Calculated properties

Fe2Co3Ga (P-3m1) by r2SCAN meta-GGA -> volume 11.4 Å³ per atom
PrSbTe (P4/nmm, tetragonal) by r2SCAN+rVV10 -> volume 30.2 Å³ per atom
PbS2 (P63mc, hexagonal) by HSE06+D3 -> volume 22.9 Å³ per atom
Sr2BiTaO6 (C2/m) by r2SCAN meta-GGA -> volume 14.8 Å³ per atom
K3BP2 (C2/c, monoclinic) by r2SCAN meta-GGA -> volume 29.0 Å³ per atom [observed: volume 29.20 Å³/atom (diffraction)]
AgCdAlTe3 (C222, orthorhombic) by r2SCAN meta-GGA -> volume 32.1 Å³ per atom
Mn7C3 (Pnma, orthorhombic) by r2SCAN meta-GGA -> volume 10.2 Å³ per atom [observed: volume 9.46 Å³/atom (298 K, diffraction)]
Sr4CaAl9 (R-3m, rhombohedral) by r2SCAN meta-GGA -> volume 24.8 Å³ per atom